tetragonal UPSe in No. 129 by PBEsol+SOC -> net magnetization 0.50 μB/atom [lab value: UPSe (I4/mmm): saturation moment per atom 0.3433 μB (5 K, spontaneous moment from easy-axis magnetisation)]
tetragonal CrNb₂CN₂ in No. 139 by HSE06 -> net magnetization 0.31 μB/atom
MnAl in Pm-3m, +0.5% biaxial strain in the (110) plane by r2SCAN -> net magnetization 1.60 μB/atom
rhombohedral TlCrF₆ in No. 148, +1.5% equibiaxial strain in (0001), other strain components zero by r2SCAN+rVV10 -> net magnetization 0.38 μB/atom